{"formula": "CdBrCl", "sg": "Pmm2, no. 25", "xc": "PBE+D3(BJ)", "cell volume per atom [Å³/atom]": 30.9}
{"formula": "LiNa3H4", "sg": "Pm-3m, no. 221", "xc": "DFT (PBEsol)", "cell volume per atom [Å³/atom]": 12.4}
{"formula": "Sn2Rb2O3", "sg": "R-3m, no. 166", "observed": "volume 23.07 Å³/atom (diffraction)", "xc": "MACE-MPA-0 (machine-learned potential)", "cell volume per atom [Å³/atom]": 25.4}
{"formula": "GaAl3Be2O8", "sg": "Pm, no. 6", "xc": "DFT (PBE)", "cell volume per atom [Å³/atom]": 10.8}
{"formula": "2H-NbLiS2", "observed": "volume 15.49 Å³/atom (diffraction)", "xc": "DFT (PBEsol)", "cell volume per atom [Å³/atom]": 15.4}
{"formula": "TiSn2S3Se3", "sg": "R3", "xc": "PBE+D3(BJ)", "cell volume per atom [Å³/atom]": 23.1}
{"formula": "Ti3ZrN4", "sg": "P4/mmm, no. 123", "xc": "DFT (PBEsol)", "cell volume per atom [Å³/atom]": 10.0}
{"formula": "ZrHfZn2O6", "sg": "R3, no. 146", "xc": "SevenNet-l3i5 (machine-learned potential)", "cell volume per atom [Å³/atom]": 12.0}
{"formula": "Al3In3S2Se4", "sg": "Cm, no. 8", "xc": "SevenNet-l3i5+D3(BJ) (machine-learned potential)", "cell volume per atom [Å³/atom]": 26.0}
{"formula": "hexagonal GeO2", "observed": "volume 13.53 Å³/atom (diffraction)", "xc": "MACE-MPA-0+D3(BJ) (machine-learned potential)", "cell volume per atom [Å³/atom]": 13.8}
{"formula": "face-centered cubic Ag", "observed": "volume 17.05 Å³/atom (293 K, diffraction)", "xc": "MEAM (force field)", "cell volume per atom [Å³/atom]": 16.9}
{"formula": "In2BAlSb4", "sg": "Pm, no. 6", "xc": "DFT (PBE)", "cell volume per atom [Å³/atom]": 30.0}
{"formula": "GeSiO4", "sg": "C2, no. 5", "xc": "DFT (PBE)", "cell volume per atom [Å³/atom]": 16.1}
{"formula": "Pd", "sg": "Fm-3m", "observed": "volume 14.71 Å³/atom (diffraction)", "xc": "DFT (PBE)", "cell volume per atom [Å³/atom]": 15.2}
{"formula": "T2-V5B2Si", "observed": "volume 11.38 Å³/atom (diffraction)", "xc": "DFT (PBEsol)", "cell volume per atom [Å³/atom]": 11.0}
{"formula": "SnNiCu2", "sg": "Pmn21, no. 31", "observed": "SnNiCu2 (Fm-3m): volume 13.26 Å³/atom (diffraction)", "xc": "DFT (PBEsol)", "cell volume per atom [Å³/atom]": 13.3}
{"formula": "TeMoO6", "sg": "P4/mmm", "xc": "DFT (LDA)", "cell volume per atom [Å³/atom]": 13.3}
{"formula": "Ge5SSe2Te2", "sg": "Cm, no. 8", "xc": "PET-OMat-S (machine-learned potential)", "cell volume per atom [Å³/atom]": 25.3}
{"formula": "Ge2Sb2Te5", "sg": "Cm", "xc": "MACE-MPA-0 (machine-learned potential)", "cell volume per atom [Å³/atom]": 32.5}
{"formula": "LiNa3F4", "sg": "Pm-3m, no. 221", "xc": "DFT (PBE)", "cell volume per atom [Å³/atom]": 12.2}
{"formula": "Cu2NiCo", "sg": "I-4m2, no. 119", "xc": "EAM (force field)", "cell volume per atom [Å³/atom]": 11.4}
{"formula": "La3YN4", "sg": "Pm-3m", "xc": "AM05", "cell volume per atom [Å³/atom]": 17.2}
{"formula": "Sn2Cd2Cu4Te7S", "sg": "Cm, no. 8", "xc": "DFT (PBEsol)", "cell volume per atom [Å³/atom]": 28.3}
{"formula": "Sb2InGaSe4Te2", "sg": "Cm, no. 8", "xc": "DFT (LDA)", "cell volume per atom [Å³/atom]": 25.8}
{"formula": "vacancy-ordered double perovskite SnCs2Cl6", "observed": "volume 30.97 Å³/atom (diffraction)", "xc": "DFT (LDA)", "cell volume per atom [Å³/atom]": 28.0}
{"formula": "Sb4Se3S3", "sg": "Cm, no. 8", "xc": "PBEsol+D3", "cell volume per atom [Å³/atom]": 24.6}
{"formula": "LiNaO", "sg": "F-43m, no. 216", "xc": "DFT (r2SCAN)", "cell volume per atom [Å³/atom]": 11.5}
{"formula": "GaTlTeSe", "sg": "Ima2, no. 46", "xc": "DFT (r2SCAN)", "cell volume per atom [Å³/atom]": 29.4}
{"formula": "MgTlCl3", "sg": "P63/mmc, no. 194", "xc": "PET-OMAD-S (machine-learned potential)", "cell volume per atom [Å³/atom]": 24.8}
{"formula": "AlGa2In3P6", "sg": "C2, no. 5", "xc": "DFT (PBEsol)", "cell volume per atom [Å³/atom]": 22.7}
{"formula": "Pt5Y", "sg": "P6/mmm, no. 191", "xc": "PET-OMat-S (machine-learned potential)", "cell volume per atom [Å³/atom]": 18.4}
{"formula": "ScGaN2", "sg": "R-3m", "xc": "DFT (LDA)", "cell volume per atom [Å³/atom]": 10.0}